Computed values

* TiAl2 (I4/mmm): DFT (PBEsol) V/N 15.9 Å^3/atom [experimental value: TiAl2 (Cmmm): volume 16.09 Å³/atom (diffraction)]
* CoPdNi₂ (Pmm2), -2.4% biaxial strain in the (010) plane: DFT (PBEsol) V/N 11.3 Å^3/atom
* NaBaZrBiO₆ (P4/nmm), -1% uniaxial strain along [110]: r2SCAN meta-GGA V/N 14.4 Å^3/atom
* Si₈CGe₇ (Amm2), -1% uniaxial strain along [100]: PET-MAD-S 1.6 (machine-learned potential) V/N 19.5 Å^3/atom